[DFT (PBEsol)] Sn2PbSi [Pmm2]: mean density of states in a window of roughly ±0.2 eV centred on E_F = 0.131 states/eV per atom
[DFT (PBEsol)] Ti2CO [R-3m], biaxially strained by -1% in the (11-20) plane: V/N = 9.7 Å3/atom
[PBE+D3(BJ)] CaGa2 [R-3m]: DOS at the Fermi level = 0.589 states/eV per atom
[SevenNet-l3i5+D3(BJ) (machine-learned potential)] NaCl-type strontium telluride: ΔH_f = -1.77 eV per atom
[DFT (PBE)] Sr2ZrRuO6 [I4/m]: V/N = 13.4 Å3/atom
[DFT (PBE)] Y4Fe16B3C [P-6m2]: largest on-site spin moment = 2.520 μ_B
[GFN1-xTB (tight binding)] Sn2Si2CGe3 [R3m], biaxially strained by -3% in the (0001) plane: V/N = 21.1 Å3/atom
[rev-vdW-DF2] SnGe3Se4 [Pm], biaxially strained by +1.5% in the (001) plane: electron effective mass = 0.36 m₀
[PBE+U] V2Fe2O3F9 [P1]: largest on-site spin moment = 4.290 μ_B
[DFT (PBE)] KNaPdF4 [Fmm2]: theoretical energy gap = 0.00 eV
[hybrid DFT (HSE06)] InAlP2 [P3m1], P3m1 chemical order, 17% hetero-pairs: theoretical energy gap = 1.79 eV [experiment: Al0.5In0.5P (alloy, F-43m): smallest direct gap 2.69 eV (film, 5 K)]
[DFT (PBE)] TiNbMo2N4 [Cm]: mean density of states in a window of roughly ±0.2 eV centred on E_F = 0.473 states/eV per atom
[rSCAN] Al6P3As2Sb [P3m1]: electron effective mass = 0.37 m₀
[DFT (PBE)] tungsten disulphide, 2D sheet, +3% uniaxial strain along the shortest lattice vector: energy relative to the unstrained structure = 10.15 meV atom⁻¹, uniaxial stress (tension positive) = 3.652 N/m
[MACE-MPA-0 (machine-learned potential)] Hf2ZrTiO8 [C222]: ΔH_f = -3.53 eV per atom
[DFT (PBEsol)] barium hexafluoroplumbate [R-3m]: V/N = 15.8 Å3/atom [experiment: volume 15.08 Å³/atom (diffraction)]